DFT results

[r²SCAN+rVV10] IrMgB in Pnma: magnetic moment = 0.00 Bohr magnetons per atom
[DFT (r2SCAN)] Zr7N8 in P-1, interstitial H: single-atom hydrogen binding energy in the host = -0.38 eV, V(host + one H atom) − V(host) = 1.6 Å3, change in total cell magnetisation on addition of one hydrogen atom = 0.00 μ_B
[DFT (r2SCAN)] Hf2CdCaO6 in R3, neutral v_O center: change in total cell magnetization due to one vacancy = 0.00 μ_B
[DFT (r2SCAN)] ScAuS2 in R-3m: computed E_gap = 1.41 eV
[r²SCAN+rVV10, without spin-orbit coupling, averaged at 300 K, over all directions] CdYRbS3 in Cmcm: average effective mass of holes = 1.47 mₑ
[r²SCAN+rVV10] Hf4ScN5 (10-17) surface in R-3m: surface formation energy = 2.12 J/m²
[DFT (r2SCAN)] orthorhombic HfCaO3 in Pnma: K_0 = 170 GPa
[DFT (r2SCAN)] melilite-type MgBa2Ge2O7 (101) surface (remark: on (101), next to Mg and O): dissociation barrier of adsorbed H2 (r2SCAN) = 0.31 eV, r2SCAN activation energy for H2 dissociation from the gas phase = 0.136 eV, r2SCAN final-state (FS) energy of H2 split into neighbouring adsorbates = 0.09 eV, energy of the H2 dissociation transition state with the r2SCAN functional = 0.14 eV
[DFT-PBEsol] VNi47Ge16 in I4/mmm: ρ_calc = 9.36 g/cc, formation energy ΔE_cp relative to the most competing phases = 9 meV atom⁻¹, density of states at the Fermi energy = 0.46 per eV per atom
[DFT (r2SCAN)] Al18Ni9CoMn8 in C2/m: magnetic moment = 0.60 Bohr magnetons per atom
[DFT (r2SCAN)] InYS3 in P2_12_12_1: formation energy per atom = -1.54 eV atom⁻¹
[LDA against the same mixture relaxed again] Al4CoLa in Pmma, compare: mixture: LDA decomposition energy (compound minus competing-phase mixture) = -25 meV atom⁻¹
[DFT (r2SCAN)] Ni5V4 in I4/mmm, non-spin-polarized: cell volume per atom = 11.5 Å^3/atom
[DFT (r2SCAN)] Hf5CSb3 in P6_3/mcm: magnetic moment = 0.00 Bohr magnetons per atom
[r²SCAN+U] V7OsBa24O40 in I-4m2 (remark: the magnetic order is undecided): maximum atomic magnetic moment μ_max = 0.72 μ_B, μ_0M_s = 0.06 T, energy advantage of parallel spin alignment over the best alternative arrangement = 0.0 meV per magnetic atom
[DFT (r2SCAN)] RuAc2O6 in P2_12_12_1: ρ_calc = 7.78 g/cc, formation energy ΔE_cp relative to the most competing phases = 36 meV atom⁻¹, cohesion energy = 5.90 eV atom⁻¹
[DFT (r2SCAN)] FeCu3S4 in I-42m: maximum atomic magnetic moment μ_max = 3.27 μ_B, μ_0M_s = 0.25 T, magnitude of the spin polarization at the Fermi level = 79 %, energy advantage of parallel spin alignment over the best alternative arrangement = 112 meV per magnetic atom
[DFT (r2SCAN)] Ni5GeSi (112) surface in P4/mmm, non-spin-polarized: work function = 4.97 eV
[DFT (r2SCAN)] Cr13Mo3 in Amm2: cell volume per atom = 13.5 Å^3/atom
[HSE06+D3] tetragonal ZrOS in P4/nmm: cell volume per atom = 13.2 Å^3/atom; vs experiment: ZrOS (P213): volume 15.40 Å³/atom (diffraction)
[HSE06, as a correction to r²SCAN] SnSe2O8 (0001) surface in P-3, against: water: ionization energy (HSE06) = 10.51 eV, E_vac − E_C (HSE06) = 6.53 eV
[the study of adsorption in HSE06+D4 (starting from r²SCAN's structures)] TiTaCu in P4/nmm, (001) surface: HSE06-D4 adsorption energy of CO = -1.53 eV
[r²SCAN+U] Ni4MgO8 (001) surface in Imm2: surface formation energy = 0.65 J/m²
[DFT (r2SCAN)] SnY3N2 in P6_3/mmc: K_0 = 116 GPa
[DFT (r2SCAN)] MnRh5Zn6 in Immm, (001) surface: work function = 4.76 eV
[DFT (r2SCAN)] LaAl12 in I4/mmm, (001) surface: work function = 4.09 eV
[HSE06+D3] MgCd3Se4 in P-43m: magnetic moment = 0.00 Bohr magnetons per atom
[DFT (r2SCAN)] SrRh2As2 in I4/mmm: cell volume per atom = 19.9 Å^3/atom
[r²SCAN+rVV10] Sb3AsTe6 in Cm: cell volume per atom = 31.7 Å^3/atom
[hybrid DFT (HSE06)] Cu12Sb3AsS16 in Amm2: magnetic moment = 0.00 Bohr magnetons per atom
[DFT (r2SCAN)] TiIn3Bi12O28 in P1: G = 48 GPa, Young's modulus of elasticity = 126 GPa
[DFT (r2SCAN)] kotulskite (PdTe) in P63/mmc: G = 20 GPa, Young's modulus of elasticity = 56 GPa